Lattice constant c: calculated and measured

tetragonal perovskite NaTaO3: lab: 3.882 Å (tetragonal perovskite, powder, sol-gel, 50 nm crystallites, X-ray diffraction) | calculated: DFT-LDA 3.936 Å; DFT (PBE) 3.987 Å; DFT (PBEsol) 3.958 Å
EuAgAs (P63/mmc): lab: 8.107 Å (diffraction) | calculated: DFT (PBEsol) 7.728 Å; DFT (PBE) 7.981 Å
ThIr3B2 (P6/mmm): lab: 3.23 Å (CeCo3B2 type) | calculated: r2SCAN meta-GGA 3.232 Å
MgBe2N2 (P-3m1): lab: 5.088 Å (diffraction) | calculated: DFT (PBEsol) 5.066 Å; HSE06 hybrid DFT 5.05 Å; r2SCAN meta-GGA 5.06 Å; DFT-LDA 5.015 Å
Ca2FeO3Cl (P4/nmm): lab: 13.673 Å; 13.65 Å (diffraction) | calculated: r2SCAN meta-GGA 13.71 Å; PBE+D3(BJ) 13.66 Å; r2SCAN+D3(BJ) 13.55 Å
CaSnO3 (R-3): lab: 15.287 Å (diffraction) | calculated: DFT (PBE) 15.46 Å; HSE06 hybrid DFT 15.36 Å; r2SCAN meta-GGA 15.34 Å; DFT (PBEsol) 15.23 Å
Fe2NiP (I-4): lab: 4.462 Å (rhabdite, Ni3P type, single crystal, natural meteorite crystal, X-ray diffraction) | calculated: DFT (PBE) 4.369 Å; r2SCAN meta-GGA 4.403 Å
DyNi2Al3 (P6/mmm): lab: 3.936 Å (HoNi2.6Ga2.4 type) | calculated: DFT (PBE) 4.065 Å
zircon-type HoAsO4: lab: 6.29 Å (diffraction); 6.316 Å (zircon) | calculated: DFT (PBEsol) 6.266 Å
Na4SnSe4 (P-421c): lab: 7.266 Å (single crystal, 296 K, single-crystal X-ray diffraction) | calculated: r2SCAN meta-GGA 7.282 Å; DFT (PBEsol) 7.252 Å
MnSe (P63/mmc): lab: 6.3 Å (NiAs type, powder, 4.2 K, neutron diffraction) | calculated: DFT (PBEsol) 6.046 Å
In2BP3O12 (P63/m): lab: 7.737 Å (293 K, diffraction) | calculated: PBE0 7.816 Å; vdW-DF3-opt2 7.81 Å; DFT (PBEsol) 7.805 Å; HSE06 hybrid DFT 7.815 Å; DFT (PBE) 7.899 Å; BEEF-vdW 7.914 Å; HSE06+D3 7.756 Å; DFT-LDA 7.702 Å
Er3Ni13B2 (P6/mmm): lab: 10.9 Å (298 K) | calculated: DFT (PBE) 10.87 Å
quadruple perovskite Cs4CdBi2Cl12: lab: 37.24 Å (298 K, powder XRD) | calculated: r2SCAN meta-GGA 37.4 Å
CuReO4 (I41cd): lab: 7.773 Å (single crystal, single-crystal X-ray diffraction) | calculated: r2SCAN meta-GGA 7.529 Å
Er8CoGa3 (P63mc): lab: 6.813 Å (Pr8CoGa3 type) | calculated: DFT (PBE) 6.876 Å